First-principles data

compound	symmetry	system	method	remark	result	experiment
MnNiCu2	I4/mmm	-	hybrid DFT (HSE06)	without LO-TO splitting	top zone-centre optical mode 257 1/cm	-
SrSiO3	Pm-3m	-0.8% uniaxial strain along [110]	DFT (LDA)	-	theoretical minimum direct band gap 3.817 eV	-
rhombohedral Li2CaPbBr6	No. 146	-	hybrid DFT (HSE06)	-	theoretical minimum direct band gap 4.732 eV	-
Hg2Zn3S5	R3m	-1% uniaxial strain along [11-20]	hybrid DFT (HSE06)	-	V/N 22 Å^3/atom	-
rhombohedral ordered Sr0.5Ba0.5Br	No. 166	-	hybrid DFT (HSE06)	without LO-TO splitting	top zone-centre optical mode 119 1/cm	-
tetragonal LaHg3Al	No. 107	-0.5% biaxial strain in the (001) plane	DFT (LDA)	-	V/N 23 Å^3/atom	-
triclinic RhO2F6	No. 2	at 8 GPa	MACE-MPA-0+D3(BJ) (machine-learned potential)	-	V/N 11 Å^3/atom	RhO2F6 (P-1) at ambient pressure: volume 12.90 Å³/atom (diffraction)
Cu2HgSnSe3Te	Cm	-	hybrid DFT (HSE06)	doubtful	theoretical minimum direct band gap 0.322 eV	-
SrGeNb2O8	C2/m	-2% biaxial strain in the (001) plane	SOGGA11-X	-	theoretical minimum direct band gap 8.142 eV	-
monoclinic Hf2TaVS4Se4	No. 12	-	MS0	doubtful: it includes the strain energy of another functional's geometry	alloy formation enthalpy from the P2/m parent compounds HfTaS2Se2 and HfVS2Se2 -30.83 meV atom⁻¹	-
monoclinic ordered In0.5Ga0.25Al0.25P	No. 6	-	vdW-DF-cx	-	theoretical minimum direct band gap 0.940 eV	-
tetragonal Al3AsSb2	No. 119	-	DFT (PBEsol)	-	V/N 27 Å^3/atom	-
monoclinic Au2CdSiSe3Te	No. 8	-	DFT (r2SCAN)	-	ΔE_f -0.3 eV per atom	-
AgBC4N4	P-43m	-	PET-OMat-S (machine-learned potential)	-	ΔE_f 0.2 eV per atom	-
cubic VRh3	No. 221	+2.4% uniaxial strain along [001]	HISS	-	V/N 13 Å^3/atom	unstrained VRh3 (Pm-3m): volume 13.66 Å³/atom (diffraction)
tetragonal SrFeCoSi2	No. 119	+2.25% biaxial strain in the (001) plane, other dimensions held	MS-B86bl	-	DOS near E_F (about ±0.2 eV) 0.512 states/eV per atom; elastic strain energy 13.08 meV atom⁻¹; mean biaxial stress (tension positive) 5.544 GPa	-
triclinic ordered HfS0.5Se1.5	No. 2	-	r²SCAN+rVV10	-	density 6.870 g/cm³; ⟨d_NN⟩ 2.601 Å; a 6.674 Å; unit cell dimension b 7.443 Å; unit-cell edge length c 7.443 Å; mean distance d_avg of the 6 nearest atoms from the Hf site 2.637 Å	-
tetragonal Ta2NbRu	No. 123	-	DFT (r2SCAN)	-	DOS near E_F (about ±0.2 eV) 0.473 states/eV per atom; ⟨v_F⟩ 5.777 10⁵ m/s	-
monoclinic MoIn	No. 11	-	rMS-RPBEl	-	V/N 19 Å^3/atom	-
monoclinic Cu4Pt	No. 12	-	DFT (PBEsol)	doubtful: it relaxed to a cell whose proportions differ from the given one's by over 8%	ρ_0λ averaged over transport directions 9.267 10⁻¹⁶ Ω m²; ρ_0λ within the basal plane 8.969 10⁻¹⁶ Ω m²; c-axis resistivity scaling figure of merit (ρ_0λ) 9.927 10⁻¹⁶ Ω m²; ν_VRH 0.361; polycrystalline longitudinal elastic wave velocity v_l 4.676 km/s; polycrystalline transverse sound velocity 2.178 km/s	-
Rb2TeCl6	I4/m	-	DFT (r2SCAN)	-	maximum phonon frequency at Γ (simulation cell) 289.2 1/cm	-
rhombohedral ordered Hg0.6Zn0.4S	No. 160	-	Stillinger-Weber (force field)	without LO-TO splitting	top zone-centre optical mode 447 1/cm	-
rhombohedral ordered In0.5Ga0.5S	No. 160	+1% uniaxial strain along [0001]	rVV10	-	elastic strain energy 0.268 meV atom⁻¹; uniaxial stress σ (positive in tension) 0.348 GPa	-
tetragonal HfZrCN	No. 109	-	DFT (r2SCAN)	-	V/N 12 Å^3/atom	-
hexagonal CuAlS2	No. 194	+2.4% uniaxial strain along [11-20], other dimensions held	r²SCAN+D3(BJ)-ATM	-	elastic strain energy 3.991 meV atom⁻¹; uniaxial stress σ (positive in tension) 2.832 GPa	-
tetragonal ordered Ta0.5Nb0.5CoSi	No. 115	+0.75% biaxial strain in the (001) plane	DFT (r2SCAN)	-	lowest q = 0 optical phonon frequency ν_opt (minus sign if imaginary) 147.2 1/cm; ε_∞ (isotropic average) 19.20; direction-averaged n(0) 4.382	-
rhombohedral Bi2Se3	No. 167	-	HISS+SOC	-	theoretical band-gap energy 0.6 eV	Bi2Se3 (tetradymite, R-3m): band gap 0.27 eV (298 K)
rhombohedral Rb3YCl6	No. 148	-	SevenNet-0 (machine-learned potential)	without LO-TO splitting	top zone-centre optical mode 247 1/cm	-
orthorhombic Sr2Ru2NiIrAs4	No. 21	-1.2% biaxial strain in the (010) plane	DFT (r2SCAN)	-	maximum first-shell Ru–neighbour separation r_max 2.408 Å; out-of-plane strain normal to (010) 1.534 %	-
orthorhombic MgGa	No. 63	-	DFT (PBEsol)	-	density 4.133 g/cm³; ⟨d_NN⟩ 2.736 Å; a 3.300 Å; unit cell dimension b 10.55 Å; unit-cell edge length c 4.338 Å; mean distance d_avg of the 11 nearest atoms from the Ga site 2.927 Å	-
orthorhombic Y2Te3	No. 70	-	SOGGA11	-	V/N 37 Å^3/atom	-
trigonal ordered In0.25Al0.75As0.5P0.5	No. 156	-	rMS-RPBEl	-	theoretical minimum direct band gap 1.842 eV	-